Crystal  Space group  Theory  Remark  Volume [Å^3/atom]  lab value
MgAgCu  P4/nmm, tetragonal  r²SCAN+SOC  -  15.8  -
PtPd₂Au  C2/m, monoclinic  DFT-PBEsol  doubtful: it relaxed to a cell whose proportions differ from the given one's by over 8%  15.2  -
Co₂RuPdCu₃  Fmm2, orthorhombic  DFT-r2SCAN  -  12.3  -
karrooite (MgTi₂O₅)  -  SevenNet-0 (machine-learned potential)  -  11.7  volume = 11.37 Å³/atom (diffraction)
KLuO2  R-3m  DFT-r2SCAN  -  15.2  -
CuCd₂GaS₄  Cm, monoclinic  DFT-HSE06  -  22.3  -
InAl4PSb4  I-4  DFT-r2SCAN  -  28.3  -
SrMg₅In₂  Immm, orthorhombic  DFT-r2SCAN  -  26.7  -
TaIr₅  Cmmm, orthorhombic  DFT-r2SCAN  -  14.7  -
ZrPtSe₄  C2/m, monoclinic  HSE06+D3  -  24.3  -
Mg₂HfTiP₃N  C2/m, monoclinic  MACE-MPA-0 (machine-learned potential)  -  16.6  -
Mg₂Zn₄In₃GaO₁₂  Pm, monoclinic  DFT-PBEsol  -  12.4  -
ZrTe₂  C2/m, monoclinic  DFT-r2SCAN  -  27.3  -
Na2NiSe2  Cmc21  DFT (LDA)  -  19.7  -
SrB₂C₂  I4/mcm, tetragonal  DFT-r2SCAN  -  11.9  -
LaCsSTe  R3m  r²SCAN+D4  -  37.5  -
K₂SrZn₂S₄  C2/m, monoclinic  r²SCAN+D3(BJ)-ATM  -  24.9  -
Na3LiMn2Br4Cl4  Pm  MACE-MPA-0 (machine-learned potential)  -  26.6  -
AgCuAl4  P3m1  SevenNet-l3i5 (machine-learned potential)  -  15.7  -
CuSiF6  P-1  DFT-PBEsol  -  11.2  -
Na₂LaSbTe₂S₂  P2/m, monoclinic  PET-OMAD-S (machine-learned potential)  -  28.6  -
GeGaSbSe  P3m1  PET-OMAD-S+D3(BJ) (machine-learned potential)  doubtful: it relaxed to a cell whose proportions differ from the given one's by over 8%  24.8  -
VCo₃Ni₃  P6₃/m, hexagonal  DFT-PBEsol  -  10.6  -
CuIrPt₂Ni₄Al₈  C2/m, monoclinic  DFT-r2SCAN  -  12.9  -
Lu₄HfN₄  I4/m, tetragonal  PET-OMat-S (machine-learned potential)  -  14.6  -
TiSb₂P₂  Amm2, orthorhombic  DFT-r2SCAN  -  21.6  -
PdCu4Ni2  P-1  MACE-MPA-0 (machine-learned potential)  -  12.2  -
CsY₂TlSe₄  P6̄m2, hexagonal  DFT-r2SCAN  -  30.8  -
AlB₃PSb₃  Pm, monoclinic  DFT-r2SCAN  -  19.2  -
KRhSe2  C2/m  PET-OMat-S (machine-learned potential)  -  23.7  -
Sc₆IrAs₂  P6̄2m, hexagonal  DFT-PBEsol  -  19.6  -
HfCl₄  P2/c, monoclinic  r²SCAN+D3(BJ)  -  26.8  volume = 27.35 Å³/atom (diffraction)